Calculated properties

Within HSE06, K3Sc2RhO6 [C2/m] is found to have a calculated direct band gap of 4.02 eV and a calculated SOC-corrected band gap of 3.92 eV.

Within r2SCAN, Pd12AlSn3 [P4/mmm] is found to have an occupation n_4d per Pd atom of 9.3, a centre of gravity of the occupied Pd 4d states with respect to the Fermi energy of -2.70 eV, an occupation n_3p per Al atom of 1.9, a centre of gravity of the occupied Al 3p states with respect to the Fermi energy of -3.83 eV, an occupation n_5s per Sn atom of 1.4 and a centre of gravity of the occupied Sn 5s states with respect to the Fermi energy of -7.46 eV.

AgRuO3 [R-3c] was studied in r2SCAN shifted to the HSE06 gap, where its calculated excess of the optical onset over the energy gap equals 0.02 eV, its direct absorption onset at α = 10 μm⁻¹ equals 1.73 eV, its direct contribution to the absorption coefficient at 589 nm equals 32 per μm and its limiting efficiency of a 0.5-micrometre-thick solar cell based on the direct absorption spectrum equals 29.0 %.

Within r2SCAN+rVV10, KGe3AsP2 [Pmc2_1] is found to have an occupation n_3p per K atom of 6.0, a normalized first moment of the occupied K 3p projected density of states about the VBM of -14.32 eV, an occupation n_4s per Ge atom of 1.4, a normalized first moment of the occupied Ge 4s projected density of states about the VBM of -8.34 eV, an occupation n_4p per Ge atom of 2.5 and an occupation n_4s per As atom of 1.7.

C6H16Cl2GeN8 [C2/c] was studied in r2SCAN+rVV10, where its electron band mass equals 5.50 m_0.

LaPI [C2/m] was studied in r2SCAN+rVV10, where its calculated direct band gap equals 1.12 eV and its calculated SOC-corrected band gap equals 1.10 eV.

Zr2Pd4GaAl [P-3m1] was studied in r2SCAN, where its Zr 4d partial density of states at the Fermi level per eV per Zr atom equals 1.11, its Pd 4d partial density of states at the Fermi level per eV per Pd atom equals 0.17, its Ga 4s partial density of states at the Fermi level per eV per Ga atom equals 0.028, its Ga 4p partial density of states at the Fermi level per eV per Ga atom equals 0.79 and its Al 3p partial density of states at the Fermi level per eV per Al atom equals 0.86.

CsCoMnCl6 [C2] was studied in r2SCAN+U+rVV10, where its occupation n_5p per Cs atom equals 6.0, its normalized first moment of the occupied Cs 5p projected density of states about the VBM equals -6.68 eV, its occupation n_3d per Co atom equals 7.2, its normalized first moment of the occupied Co 3d projected density of states about the VBM equals -3.02 eV, its occupation n_3d per Mn atom equals 5.0 and its normalized first moment of the occupied Mn 3d projected density of states about the VBM equals -3.73 eV.

Within r2SCAN+U shifted to the HSE06 gap, Cr2O5 [P2_12_12_1] is found to have a long-wavelength index of refraction of 2.49, an electronic dielectric constant of 6.22, a refractive index at a wavelength of 589 nm of 3.22, a double refraction at long wavelengths of 0.334, a birefringence at a wavelength of 589 nm of 1.397 and a direct absorption onset at α = 1 μm⁻¹ of 1.93 eV.

Within r2SCAN, Y4GaSe3 [Cmmm] is found to have an interband imaginary permittivity ε″ at 3 eV of 5.8 and an interband imaginary permittivity ε″ at 5 eV of 5.8.

Within r2SCAN, Zr3Rh4Si4 [Immm] is found to have a lightness (L*) of 77, a CIELAB a* of -1, a CIELAB yellow-blue coordinate b* of 1 and a C* of 2.

Ce3PdPt2InSn2 [Amm2] was studied in r2SCAN, where its Fermi-level density of states g(E_F) in the presence of SOC equals 0.81 per eV per atom.

Within r2SCAN, Sr13Pt2 [P-1] is found to have a C44 of 11.4 GPa, a C55 of 8.7 GPa, a C66 of 8.5 GPa, a C14 of 0.9 GPa, a C15 of -2.3 GPa and a C16 of 2.4 GPa.

Sr2Pt4CuSb3 [P-4m2] was studied in r2SCAN, where its magnitude of e²qQ/h at the Cu site equals 8.92 MHz and its highest Cu NQR frequency equals 4.46 MHz.

Within r2SCAN+U, Ce6NbO12 [R-3] (remark: One compound that might be among its lowest competing phases, Ce16O27 (from the Materials Project, space group P1, with 86 atoms in its primitive cell), went uncalculated, so the energy above the hull may be too low) is found to have an E_above_hull of 0.0 meV/atom.

Within r2SCAN+rVV10, KLiSe2 [I-42d] is found to have a Se 4p partial density of states at the Fermi level per eV per Se atom of 0.25.